First-principles data

Compound; Symmetry; Functional; Remark; Result; expt.
Ni2Rh4Pt3; C2/m, no. 12; r2SCAN; -; density of states at the Fermi level 1.15 per eV per atom; -
Gd2CoGe2; C2/m, no. 12; r2SCAN; -; "gadolinium 5d occupation number per atom 2.2; gadolinium 5d band centre (filled states only, Fermi level at zero) -2.24 eV; gadolinium 4f occupation number per atom 7.0; gadolinium 4f band centre (filled states only, Fermi level at zero) -5.14 eV; cobalt 3d occupation number per atom 7.8; cobalt 3d band centre (filled states only, Fermi level at zero) -2.17 eV"; -
TaIrAl2; P4/mmm; r2SCAN; -; "bare intraband plasma frequency ħω_p 4.91 eV; smallest principal Drude plasma energy ħω_p 4.84 eV; lowest plasmon excitation energy 20.43 eV; αs (opaque sample) 43 %; daylight transmission at 10 nm thickness 21 %; hyperbolic window width 0.00 eV"; -
Y2Rh5InGe2; P4/mbm, no. 127; r2SCAN; -; ρλ product along the least favorable axis 93.0 ×10⁻¹⁶ Ω m²; -
Tl2U2S5; Cmce, no. 64; r²SCAN+rVV10; -; "average Bader charge of Tl 0.63 e; average Bader charge of U 2.07 e; average Bader charge of S -1.08 e"; -
Ga2Al5; C2/c, no. 15; r2SCAN; -; ρλ product along the least favorable axis 7.38 ×10⁻¹⁶ Ω m²; -
Ba2AgAl7; P-4m2; r2SCAN; -; density of states at the Fermi level 0.35 per eV per atom; -
Cu3Nb2O8; P-1, no. 2; HSE06; -; "size of the largest magnetic moment inside any copper atomic sphere 0.75 μ_B; size of the largest magnetic moment inside any oxygen atomic sphere 0.11 μ_B"; ordered moment 0.69 μB (triclinic, polar helicoidal magnetic phase, powder, for Cu, 1.6 K)
RbSb(AsO4)2; P-3, no. 147; r2SCAN; -; "average volume of rubidium atoms by Bader partitioning 28.6 Å3; average volume of antimony atoms by Bader partitioning 8.6 Å3; average volume of arsenic atoms by Bader partitioning 8.0 Å3; average volume of oxygen atoms by Bader partitioning 16.5 Å3"; -
Mg4CuAg3; P4/mmm, no. 123; r2SCAN; metallic, and in good metals electrons carry most of the heat; "ratio of bulk to shear moduli (K/G) 2.14; P-wave velocity VP 4.49 km s⁻¹; transverse wave speed cT 2.41 km s⁻¹; average elastic wave velocity vm 2.69 km s⁻¹; θ_Debye 310 K; minimum lattice contribution to the thermal conductivity 0.77 W/mK"; -
Sc3Rh2Ag; P4/mmm; r2SCAN; -; "scandium 3d occupation number per atom 1.8; scandium 3d band centre (filled states only, Fermi level at zero) -2.39 eV; rhodium 4d occupation number per atom 8.4; rhodium 4d band centre (filled states only, Fermi level at zero) -2.94 eV; silver 4d occupation number per atom 9.8; silver 4d band centre (filled states only, Fermi level at zero) -5.41 eV"; -
Fr2UTe4; I4/mmm; r²SCAN+rVV10; -; cell volume per atom 47.5 A^3/atom; -
ThBC; P4_122, no. 91; r2SCAN; -; mean interband ε″ (800–2500 nm) 23; -
WMn3Pd12; P4/mmm; r2SCAN; -; enthalpy of formation -0.29 eV atom⁻¹; -
Cs3KRe2O8; C2/m, no. 12; r²SCAN shifted to the HSE06 gap; -; "calculated absorption threshold measured from the band-gap energy 0.02 eV; photon energy hν at the 10 per micron onset of direct absorption 4.62 eV; absorption coefficient at 589 nm from direct transitions 0.00 per μm; maximum theoretical PV efficiency for a 0.5-micrometer-thick absorber (direct absorption only) 9.6 %"; -
LaNi2Cu9; I4_1/amd, no. 141; r2SCAN; -; "interband ε2 at 3 eV 12; interband ε2 at 5 eV 5.7"; -
K6BiF12; R-3, no. 148; r2SCAN; -; "minimum Bi–F interatomic distance 2.01 Å; minimum K–F interatomic distance 2.52 Å"; -
Sr2MgPd3Sb4; P-4m2, no. 115; r2SCAN; -; "minimum Pd–Sb interatomic distance 2.67 Å; minimum Mg–Sb interatomic distance 2.82 Å; minimum Sr–Sb interatomic distance 3.51 Å"; -
Ce4OS6; P6_3mc, no. 186; r2SCAN; -; density of states at the Fermi level 1.32 per eV per atom; -
Sr10Pd; C2/m, no. 12; r2SCAN; -; "Fermi-level DOS projected onto Sr 4d orbitals (per eV per Sr atom) 0.47; Fermi-level DOS projected onto Pd 4d orbitals (per eV per Pd atom) 0.021"; -
AsF5; I4/m, no. 87; r²SCAN+rVV10; -; "C11 24.0 GPa; C12 10.8 GPa; C13 10.0 GPa; C33 239 GPa; C44 21.0 GPa; C66 15.6 GPa"; -
Ca2Ni3Sn; R-3m; r2SCAN; -; "average Bader charge of Ca 1.28 e; average Bader charge of Ni -0.69 e; average Bader charge of Sn -0.50 e"; -
ScZrAu2Ga2; P-6m2, no. 187; r2SCAN; -; "ratio of absorption cross-section to particle volume for a small sphere suspended in water at wavelengths of 400 to 700 nm 14 μm²/μm³; ratio of absorption cross-section to particle volume for a small sphere suspended in water at wavelengths of 700 to 1350 nm 4.9 μm²/μm³"; -
CrGe2Br6; C2/m, no. 12; r²SCAN+U+rVV10 shifted to the HSE06 gap; -; "calculated absorption threshold measured from the band-gap energy 1.10 eV; photon energy hν at the 10 per micron onset of direct absorption 4.74 eV; absorption coefficient at 589 nm from direct transitions 0.00 per μm; maximum theoretical PV efficiency for a 0.5-micrometer-thick absorber (direct absorption only) 1.4 %"; -